Calculated properties

* LaMg (space group Imma): DFT (r2SCAN) mean atomic volume 30.8 Å³/atom [measured: LaMg (Pm-3m): volume 31.17 Å³/atom (diffraction)]
* CaZn5S4Se2 (space group P3m1): DFT (r2SCAN) mean atomic volume 22.1 Å³/atom
* BaPtAu4 (space group Cmmm), pressurized to 2 GPa: SevenNet-0 (machine-learned potential) mean atomic volume 22.0 Å³/atom
* Ca2Li3 (space group P-3m1): WC mean atomic volume 29.1 Å³/atom
* Sr4O3F2 (space group C2/m): DFT (r2SCAN) mean atomic volume 18.9 Å³/atom
* HgBe3S2Se2 (space group Cmm2): DFT-PBEsol mean atomic volume 18.1 Å³/atom
* Ta4Ru3Al (space group P4/mmm): hybrid DFT (HSE06) mean atomic volume 16.1 Å³/atom
* WRu2Pd (space group P4/mmm): DFT-PBEsol mean atomic volume 14.1 Å³/atom
* ordered SrS0.75Se0.25 (space group P4/mmm), pressurized to 0.5 GPa: DFT-PBEsol mean atomic volume 27.1 Å³/atom
* rhombohedral graphite (carbon) (space group R-3m), pressurized to 3 GPa: optB88-vdW mean atomic volume 8.3 Å³/atom [measured: C (R-3m) at ambient pressure: volume 8.74 Å³/atom (diffraction)]
* epsilon-bismuth trioxide, +3% equibiaxial strain in (100): DFT (LDA) mean atomic volume 17.5 Å³/atom [measured: unstrained Bi2O3 (Pccn): volume 17.62 Å³/atom (293 K, diffraction)]
* MgZnPbSnS4 (space group P2/m), uniaxial strain ∥ [010]: +1.2%: CHGNet 0.3.0 (machine-learned potential) mean atomic volume 21.3 Å³/atom
* ordered PdAl1.75In0.25 (space group P-43m): PET-OMAD-S (machine-learned potential) mean atomic volume 17.5 Å³/atom
* A15 V3Pt (space group Pm-3n), +1.5% uniaxial strain along [110]: MEAM (force field) mean atomic volume 14.0 Å³/atom [measured: unstrained V3Pt (Pm-3n): volume 13.89 Å³/atom (diffraction)]
* InSbO3 (space group R3m), pressurized to 3 GPa: r²SCAN+rVV10 mean atomic volume 15.0 Å³/atom
* MgCdS2 (space group P3m1), -1% uniaxial strain along [1-100]: CHGNet 0.3.0+D3(BJ) (machine-learned potential) mean atomic volume 23.6 Å³/atom
* KCo2P2 (space group I4/mmm): SevenNet-l3i5 (machine-learned potential) mean atomic volume 18.0 Å³/atom
* BaSrO4 (space group Pmmm), 1 + 1 superlattice: mBEEF mean atomic volume 17.3 Å³/atom
* CuZr2 (space group C2/m), pressurized to 7.5 GPa: DFT (r2SCAN) mean atomic volume 18.3 Å³/atom [measured: CuZr2 (I4/mmm) at ambient pressure: volume 19.33 Å³/atom (diffraction)]
* B2CSe (space group I-42d): DFT (LDA) mean atomic volume 9.5 Å³/atom
* silicon dioxide (space group I-4): rigid-ion Morse (force field) (remark: doubtful) mean atomic volume 16.0 Å³/atom [measured: SiO2 (P3221): volume 12.55 Å³/atom (diffraction)]
* CdSe (space group P63/mmc): DFT (LDA) mean atomic volume 22.0 Å³/atom [measured: CdSe (P63mc): volume 28.05 Å³/atom (diffraction)]
* CsNaOsO4 (space group I-4), -0.5% equibiaxial strain in (100): DFT (r2SCAN) mean atomic volume 23.2 Å³/atom
* MgLaCo2P2 (space group P-3m1): DFT-PBEsol mean atomic volume 15.3 Å³/atom
* RuNi2Cu (space group P-6m2), uniaxial strain ∥ [1-100]: -0.75%: DFT (r2SCAN) mean atomic volume 11.6 Å³/atom
* Ti3Ru4Ir (space group R-3m): SCAN mean atomic volume 14.0 Å³/atom
* BaLa2Ga3 (space group P4/mmm): DFT-PBEsol mean atomic volume 27.5 Å³/atom
* B3N2P (space group I-4m2), -0.75% equibiaxial strain in (110): GAM mean atomic volume 7.6 Å³/atom
* niobium monoarsenide (space group I4_1md), +1% equibiaxial strain in (110): DFT (r2SCAN) mean atomic volume 17.9 Å³/atom [measured: unstrained NbAs (I41md): volume 17.39 Å³/atom (diffraction)]
* manganese monoxide (space group Cmc2_1): r²SCANh (remark: doubtful: it relaxed to a cell whose proportions differ from the given one's by over 8%) mean atomic volume 13.0 Å³/atom [measured: MnO (Fm-3m): volume 10.99 Å³/atom (diffraction)]
* B5P2AsBi2 (space group C2), at 20 GPa: DFT (r2SCAN) mean atomic volume 13.3 Å³/atom
* InAlPBi (space group P-4m2): DFT (r2SCAN) mean atomic volume 28.5 Å³/atom